First-principles data

DFT (PBEsol) run on cubic PdTe in Fm-3m, no. 225 finished: atomic volume = 20.9 Å3/atom [measured: PdTe (P63/mmc): volume = 21.17 Å³/atom (diffraction)]
DFT (r2SCAN) run on CuSiP2 in I-42d finished: density of states within about 0.2 eV of the Fermi energy = 0.544 states/eV per atom
PBEsol+DMFT run on hexagonal FeMnGe in P6_3/mmc, no. 194, P = 9 GPa finished: maximum PM-phase persistent d-shell moment = 2.453 μ_B, highest instantaneous on-site magnetic moment of the d electrons = 2.877 μ_B
DFT (PBEsol) run on HfCoGe in Pnma, +1.2% biaxial strain in the (001) plane (remark: doubtful: the average over energy may be far from the value at the Fermi level itself, and can even change the other way) finished: density of states within about 0.4 eV of the Fermi energy = 0.700 states/eV per atom
r2SCAN+D3(BJ) run on triclinic C24H15PF6O8S8 in P-1, no. 2 finished: atomic volume = 11.2 Å3/atom
PBEsol+SOC run on Pd2AgSb in P4/mmm (remark: doubtful: it includes the strain energy of another functional's geometry) finished: formation energy from the elements = -0.25 eV/atom
rev-vdW-DF2 run on SnO in I4/m, +1.2% biaxial strain in the (100) plane finished: atomic volume = 22.1 Å3/atom [measured: unstrained SnO (P4/nmm): volume = 17.48 Å³/atom (diffraction)]
MACE-MPA-0 (machine-learned potential) run on In3Ga2P2As3 in Cm (remark: without LO-TO splitting) finished: highest-frequency Γ mode without LO–TO splitting = 333 1/cm
hybrid DFT (HSE06) run on monoclinic Mg6Pb2Se7S in Cm, no. 8 finished: ρ = 5.304 g/cm3, average nearest-neighbor distance = 2.735 Å, lattice constant a = 13.81 Å, cell length b = 7.952 Å, c lattice constant = 8.019 Å, cell angle beta (conventional cell) = 125.5 degrees
rev-vdW-DF2 run on Nb4Se3S5 in Cm, Cm order with 58% unlike pairs finished: density of states within about 0.4 eV of the Fermi energy = 0.542 states/eV per atom
DFT (PBEsol) run on tetragonal Ni2FeTi in I4/mmm, no. 139 finished: formation energy from the elements = -0.33 eV/atom
MN15 run on triclinic LuSeO3F in P-1, no. 2 finished: theoretical bandgap = 7.23 eV